DFT results

crystal, space group, system, lab value, theory, remark, result
KAgSe, P4/nmm, "neutral K vacancy defect (Vac_{K}), 24-atom cell, chemical potentials of the pure elements", -, HSE06, doubtful: it includes the strain energy of another functional's geometry, formation enthalpy 2.57 eV
ScAgV₂O₇, C2, -, -, GW (G0W0@PBEsol), -, computed widest band gap in the vicinity of the Fermi level 4.291 eV; computed gap between the highest occupied and lowest unoccupied levels 4.291 eV
Ge₃C₅, Cm, -, -, r2SCAN, -, cell volume per atom 10.3 Å³ per atom
FeCoNi₄, Pmm2, -, -, PBEsol, -, softest optical mode frequency at q = 0 (negative if unstable) 108.0 cm^-1
(001) Ti₃Zn₂O surface, P4₁32, 5.1 Å slab, -, WC, -, work function Φ 3.15 eV
Hf2SnS5Se, -, "neutral Hf vacancy (next to 6 S) in a sheet, 27-atom cell, from the pure elements", -, r2SCAN, -, formation enthalpy 7.59 eV
Sr6Si2SO, C2/m, -, -, r2SCAN, -, bulk elastic modulus 41 GPa
(100) CaMgBi surface, I4/mmm, 4.5 Å slab, -, HSE06, -, computed energy gap 0.51 eV
AgAlSSe, I2₁2₁2₁, "Ga-for-Al substitution (Ga_{Al}), 1/8 substitution", -, MACE-MPA-0 (machine-learned potential), -, substitution energy E_sub 0.78 eV
(100) YMnFeGe₂ surface, I-4m2, 3.9 Å slab, -, r2SCAN, -, magnetic moment 1.20 μ_B/atom
Fe₇Ir, I4/mmm, "neutral Fe vacancy defect (Vac_{Fe}) (site 3 of 3), 32-atom supercell, Ir-rich conditions", -, MS0, doubtful: it includes the strain energy of another functional's geometry, formation enthalpy 2.20 eV
sodium hexafluoroscandate, P2₁/c, -, "a = 5.602 Å (diffraction, on the paper's own axes)", r2SCAN, -, unit-cell parameter a 5.535 angstrom; b-axis lattice constant 5.793 angstrom; unit cell dimension c 9.669 angstrom
(001) inverse trirutile Cr₂TeO₆ surface, -, 9.1 Å slab, -, r2SCAN+rVV10, -, highest spin moment of any atom 2.543 μB
TaPt₂Se₄STe, Cm, -, -, LDA, doubtful: it includes the strain energy of another functional's geometry, ΔHf -0.45 eV atom⁻¹
Sc₂Cu₂Zn₃, C2/m, "Ga-for-Zn substitution (Ga_{Zn}) (12-fold site), 1/12 substitution", -, r2SCAN, -, electronic DOS in a window of about ±0.4 eV centered on the Fermi energy 0.565 states/eV per atom
MoIr₂Co, Cmcm, -, -, PBEsol, -, electronic DOS in a window of about ±0.4 eV centered on the Fermi energy 0.830 states/eV per atom
(110) HfSnS₃Se surface, Imm2, 5.2 Å slab, -, r2SCAN, -, E_vac − E_VBM 6.08 eV
Sr₃PtAlIn₂Sn₂, Amm2, -, -, MACE-MPA-0 (machine-learned potential), -, transverse wave speed cT in a polycrystalline solid 1.928 km/s; θD from the mean sound velocity 211.7 K
L12 MnPt₃, Pm-3m, "Co-for-Mn substitution (Co_{Mn}), x_Co = 11.1%", -, PBEsol+DMFT, -, largest lasting magnetic moment of any d shell in the paramagnetic regime 3.892 μB; max. instantaneous d moment 4.007 μB
FePt2Ga, I4/mmm, "(100) surface, 5.8 Å film", -, PBEsol+DMFT, -, largest lasting magnetic moment of any d shell in the paramagnetic regime 2.868 μB; max. instantaneous d moment 2.974 μB
Ag5Cu4, R3, "Li substituting for Ag (site 1 of 3), 1 in 20", -, PBEsol, -, electronic DOS in a window of about ±0.4 eV centered on the Fermi energy 0.286 states/eV per atom
Ru3Co2Ni2, R-3m, "(10-11) surface, 8.9 Å film", -, r2SCAN, -, electronic DOS in a window of about ±0.2 eV centered on the Fermi energy 1.085 states/eV per atom; DOS spin polarization near EF -18.69 %; highest spin moment of any atom 2.119 μB
BaRh₆Si₄, P-6m2, -, -, r2SCAN+D3(BJ)-ATM+SOC, -, electronic DOS in a window of about ±0.4 eV centered on the Fermi energy 0.343 states/eV per atom
ZrNbNiP, P21/m, "(010) surface, 7.1 Å film", -, r2SCAN+rVV10, -, work function Φ 3.86 eV